DFT results

CdHgZn₄Te₆ (P3m1) / DFT-HSE06 (remark: without LO-TO splitting) / top zone-centre optical mode 193 cm^-1
HfTaMo₂ (Fm-3m) / SevenNet-0 (machine-learned potential) (remark: without LO-TO splitting) / top zone-centre optical mode 116 cm^-1
hexagonal HfB₂, +2% uniaxial deformation along [1-100] / PET-OMAD-S (machine-learned potential) (remark: without LO-TO splitting) / top zone-centre optical mode 756 cm^-1
V₄GaGe (P4/mmm), (001) in-plane biaxial strain of +2%, no out-of-plane cell relaxation / SevenNet-l3i5 (machine-learned potential) (remark: without LO-TO splitting) / top zone-centre optical mode 295 cm^-1
Cd₃PbTe₄ (Pmm2), fixed Cd₃HgTe₄ cell / DFT-HSE06 (remark: without LO-TO splitting) / top zone-centre optical mode 165 cm^-1
YLuV₂Se₈ (I-4), under biaxial strain of +1.5% in the (001) plane / DFT-r2SCAN (remark: without LO-TO splitting) / top zone-centre optical mode 337 cm^-1
wurtzite CdO (P63mc) / AM05 (remark: without LO-TO splitting) / top zone-centre optical mode 432 cm^-1; vs measured: CdO (rocksalt, Fm-3m): highest zone-centre phonon = 262 cm⁻¹ (infrared measurements)
CdThF₆ (Fm-3m), fixed CaThF₆ cell / DFT-HSE06 (remark: without LO-TO splitting) / top zone-centre optical mode 569 cm^-1